Simulation summary

formula  space group  functional  remark  result  experiment
orthorhombic BaZrF₆ (barium fluorozirconate)  Cmme, orthorhombic  DFT (PBEsol)  -  lowest optical phonon at the zone centre (negative if imaginary) 29.26 cm⁻¹  -
SnPtS3Te  P3m1  hybrid DFT (HSE06)  -  density of states within about 0.2 eV of the Fermi level 0.184 states/eV per atom  -
K2TlIn3Br6  C2  DFT (PBEsol)  -  volume 34.8 Å³/atom  -
tetragonal ordered LiIn₀.₅Ga₀.₅Se₂  I-4, tetragonal  DFT (PBEsol)  -  hole mass (harmonic mean over directions) 0.464 m_e; shear modulus (Hill average) 15.02 GPa; Young's modulus (Hill average) 39.51 GPa; elastic constant C11 47.33 GPa; elastic constant C12 25.75 GPa  -
orthorhombic GaY₄N₅  Imm2, orthorhombic  DFT (PBEsol)  -  transverse speed of sound in a polycrystal 2.321 km/s; elastic Debye temperature 307.6 K  -
Zn3N2  P-3m1  hybrid DFT (HSE06)  doubtful  calculated band gap 0.55 eV  Zn3N2 (cubic, Ia-3): band gap = 1.23 eV (film)
hexagonal Mo₅WH₆  P-62m, hexagonal  RPA@r2SCAN  -  formation energy 0.08 eV/atom  -
orthorhombic ZrGeO₄ (zirconium orthogermanate)  Cmmm, orthorhombic  DFT (PBEsol)  -  bulk modulus 223 GPa  ZrGeO4 (I41/a): bulk modulus = 238 GPa